Calculations on ZnSnS2 (P4mm) with LDA yield a ⟨vF⟩ of 4.638 10⁵ m/s.

With r2SCAN, we obtain for cubic PbTiO3 (Pm-3m) an atomic volume of 12.2 Å³ per atom. In experiments on PbTiO3 (P4mm), the volume is 12.66 Å³/atom (90 K, diffraction).

Calculations on La2RuAlO6 (I4/m) (-1% (001) biaxial strain) with PBEsol yield a unit-cell edge length a of 5.363 Å, a lattice constant c of 7.879 Å, a crystal density of 7.355 g/cc, a mean NN distance of 2.011 Å, a shortest Al–neighbor distance in the first coordination shell of 1.865 Å and a first-shell Al bond distance (max.) of 1.911 Å.

With PET-MAD-S 1.6 (machine-learned potential), we obtain for SrPd2AsBi (I4mm) an atomic volume of 22.9 Å³ per atom.

Calculations on SrCa3Zn2N4 (Amm2) ((001)-plane biaxial strain: +1.5%, cell clamped out of plane) with r2SCAN yield a mean NN distance of 2.069 Å, a shortest Sr–neighbor distance in the first coordination shell of 2.517 Å and a first-shell Sr bond distance (max.) of 2.633 Å.

Calculations on CuS (P42/mmc) (at 20 GPa) with PBE yield a volume change of -17.49 %.

Calculations on molybdite (molybdic anhydride) (strained +5.4% in shear between [010] and [100]) with LDA yield a calculated minimum direct band gap of 2.564 eV. In the lab, MoO3 (orthorhombic alpha-MoO3, Pnma) shows a smallest direct gap of 3.2 eV (nanostructure, diffuse reflectance spectroscopy).

Calculations on face-centered cubic palladium (external pressure of 2.5 GPa) with WC yield a calculated band gap of 0.00 eV. As measured, Pd (Fm-3m) at ambient pressure has a band gap of 0 eV (a metal, no gap).

Calculations on Ca2PbSnF8 (P4mm) with PBE+D3(BJ) yield an electron effective mass of 0.66 m0.

With LDA, we obtain for CsKHCl (P4mm) (under uniaxial strain of +2.4% in the [001] direction, other dimensions fixed) an electron effective mass of 0.82 m0.

Calculations on Ti3NiSi4 (Pm) with PBEsol yield a shortest Si–neighbor distance in the first coordination shell of 2.275 Å and a first-shell Si bond distance (max.) of 2.842 Å.

Calculations on Rb3Cl2I (P-6m2) (constrained to the K3Cl2I lattice) with LDA yield a mean NN distance of 3.131 Å and an average Rb-site bond length (first coordination sphere) of 3.228 Å.